Calculated properties

At the HSE level, Cr2O3 in R-3c (+2.25% uniaxial strain along [11-20]) shows a calculated minimum direct band gap of 4.455 eV and a largest local spin magnetic moment μ_spin of 2.378 μ_B. Experiment gives Cr2O3 (corundum, R-3c) a smallest direct gap of 3.2 eV (film, 300 K, UV-Vis-IR absorption). Experiment gives unstrained Cr2O3 (corundum, R-3c) an ordered moment of 2.8 μB (for Cr, neutron diffraction).
At the SevenNet-l3i5 (machine-learned potential) level, monoclinic Mg4O6SnZn in P2/m, No. 10 shows a Hill-averaged shear modulus GH of 31.55 GPa and a Young's modulus E in the Hill approximation of 86.95 GPa.
According to MACE-MPA-0 (machine-learned potential), tetragonal ordered In0.25Sc0.5Al0.25N in P-4m2, No. 115 (-0.75% [100] uniaxial strain) has an atomic volume of 13.8 A^3/atom.
According to MACE-MPA-0 (machine-learned potential), rhombohedral ordered SnGe0.5Si0.5O3 in R3, No. 146 has a Hill-averaged shear modulus GH of 24.70 GPa, a Young's modulus E in the Hill approximation of 63.42 GPa, a C11 of 178.1 GPa, a C12 of 59.14 GPa, a C13 of 13.57 GPa and a C33 of 40.04 GPa.